Calculated properties

## Ni3GeSi2 (Pm), +2% [001] uniaxial strain
r2SCAN results
N(E) within ~0.4 eV of EF: 0.291 states/eV per atom

## Nb2CN (Imma)
PBE results
N(E) within ~0.4 eV of EF: 0.435 states/eV per atom
energy relative to the ordered P4/nmm structure: -15.54 meV per atom

## Hf2ZrNbO8 (Pmm2)
PBEsol results
remark: doubtful
N(E) within ~0.4 eV of EF: 0.254 states/eV per atom

## gold difluoride, ultrathin sheet
r2SCAN results
N(E) within ~0.4 eV of EF: 0.448 states/eV per atom

## MnFePtNi (Pmm2)
RPBE results
remark: doubtful
N(E) within ~0.4 eV of EF: 0.925 states/eV per atom
largest on-site spin moment: 3.566 μ_B

## W3ReO12 (Amm2)
PBE results
N(E) within ~0.4 eV of EF: 0.138 states/eV per atom

## Ga2NAs (Cm), (001) biaxial strain, ε∥ = +1%, ε⊥ = 0
r2SCAN results
N(E) within ~0.4 eV of EF: 0.054 states/eV per atom
E(ε) − E(0): 2.437 meV per atom
average of the two in-plane principal stresses (tension taken as positive): 2.371 GPa

## Mo3ReS5Se3 (P3m1), -0.8% equibiaxial strain in (0001)
PBE results
remark: doubtful: the cells may be in different spin or electronic states, so their differences needn't come from the stated change
N(E) within ~0.4 eV of EF: 0.254 states/eV per atom

## palladium diselenide (Pa-3), -0.5% equibiaxial strain in (111)
PBE results
N(E) within ~0.4 eV of EF: 0.561 states/eV per atom
E(ε) − E(0): 0.341 meV per atom
average of the two in-plane principal stresses (tension taken as positive): -0.522 GPa

## Ti3TaCo8 (R3m)
PBEsol results
N(E) within ~0.4 eV of EF: 1.397 states/eV per atom
DOS spin polarization near EF: -3.93 %

## CuRh2Se4 (Fd-3m), -0.5% biaxial strain in the (110) plane
PBE results
remark: doubtful: the average over energy may be far from the value at the Fermi level itself, and can even change the other way
N(E) within ~0.4 eV of EF: 0.442 states/eV per atom

## ZrTiSn2S8 (P2/m), -0.8% biaxial strain in the (001) plane
PBE+D3(BJ) results
N(E) within ~0.4 eV of EF: 0.153 states/eV per atom
E(ε) − E(0): 1.333 meV per atom
average of the two in-plane principal stresses (tension taken as positive): -1.153 GPa

## TaMo3S5Te3 (Pm), -3.6% biaxial strain in the (001) plane, other dimensions held
r2SCAN+rVV10 results
N(E) within ~0.4 eV of EF: 0.245 states/eV per atom

## Y3Pt4 (R-3)
PBEsol results
N(E) within ~0.4 eV of EF: 0.424 states/eV per atom

## HfZr6CN6 (Cm), +1.5% equibiaxial strain in (100)
LDA results
N(E) within ~0.4 eV of EF: 0.307 states/eV per atom
E(ε) − E(0): 9.278 meV per atom
average of the two in-plane principal stresses (tension taken as positive): 8.524 GPa

## ScAl6C2Te2 (Pm)
r2SCAN results
N(E) within ~0.4 eV of EF: 0.269 states/eV per atom

## GaB2Sb2P (Amm2)
r2SCAN+rVV10 results
N(E) within ~0.4 eV of EF: 0.138 states/eV per atom

## Sn6SiC5 (Cm), at 6 GPa
optB86b-vdW results
N(E) within ~0.4 eV of EF: 0.262 states/eV per atom

## NaLaVO4 (I4mm), spin-unpolarized
revPBE results
remark: doubtful
N(E) within ~0.4 eV of EF: 0.470 states/eV per atom

## brunogeierite (GeFe2O4), (110) biaxial strain, ε∥ = +2.4%, ε⊥ = 0
PBEsol results
N(E) within ~0.4 eV of EF: 0.490 states/eV per atom
DOS spin polarization near EF: -98.50 %
largest on-site spin moment: 3.588 μ_B
average of the two in-plane principal stresses (tension taken as positive): 9.096 GPa
measured: GeFe2O4 (Fd-3m): ordered moment = 3 μB (for Fe, give or take 0.1, in a non-coplanar order with six propagation vectors, by neutron diffraction, on a single crystal)

## NbW3Se5Te3 (Cm)
r2SCAN+rVV10 results
remark: doubtful
N(E) within ~0.4 eV of EF: 0.296 states/eV per atom

## vanadium dioxide(B) (C2/m), +2% equibiaxial strain in (100)
PBE results
N(E) within ~0.4 eV of EF: 0.423 states/eV per atom
DOS spin polarization near EF: 92.10 %
largest on-site spin moment: 0.929 μ_B
E(ε) − E(0): 6.190 meV per atom
average of the two in-plane principal stresses (tension taken as positive): 3.651 GPa

## Td-tungsten ditelluride
r2SCAN+rVV10 results
N(E) within ~0.4 eV of EF: 0.250 states/eV per atom

## La3TiSc2O9 (Cmmm)
LAK results
N(E) within ~0.4 eV of EF: 0.348 states/eV per atom
DOS spin polarization near EF: 38.78 %
largest on-site spin moment: 0.528 μ_B

## CuAl2-type CrSb2 (I4/mcm), no spin
MS2 results
N(E) within ~0.4 eV of EF: 0.921 states/eV per atom

## HfMn6Sn6 (P6/mmm)
r2SCAN results
N(E) within ~0.4 eV of EF: 0.498 states/eV per atom
DOS spin polarization near EF: 0.77 %
largest on-site spin moment: 2.639 μ_B
measured: ordered moment = 2.18 μB (powder, for Mn, 2 K, neutron diffraction)

## Si5C7 (Amm2)
rev-vdW-DF2 results
remark: doubtful
N(E) within ~0.4 eV of EF: 0.169 states/eV per atom

## Y3Ni13B2 (P6/mmm), +1% equibiaxial strain in (0001)
PBEsol results
N(E) within ~0.4 eV of EF: 0.795 states/eV per atom
DOS spin polarization near EF: -12.77 %
largest on-site spin moment: 0.211 μ_B
E(ε) − E(0): 2.254 meV per atom
average of the two in-plane principal stresses (tension taken as positive): 2.951 GPa

## Ti5V2C2N5 (R3m), (0001) biaxial strain, ε∥ = +3%, ε⊥ = 0
PBE results
N(E) within ~0.4 eV of EF: 0.500 states/eV per atom
E(ε) − E(0): 32.73 meV per atom
average of the two in-plane principal stresses (tension taken as positive): 17.52 GPa

## Mo3ReS8 (P-6m2)
PBE results
N(E) within ~0.4 eV of EF: 0.256 states/eV per atom

## Ti2Pt3S2Se8 (P-3m1), on the lattice of Zr2Pt3S2Se8
LDA results
remark: doubtful
N(E) within ~0.4 eV of EF: 0.355 states/eV per atom

## Au2CuIn3Sn6 (P3m1), -0.8% equibiaxial strain in (0001)
PBEsol results
N(E) within ~0.4 eV of EF: 0.445 states/eV per atom
average of the two in-plane principal stresses (tension taken as positive): -0.752 GPa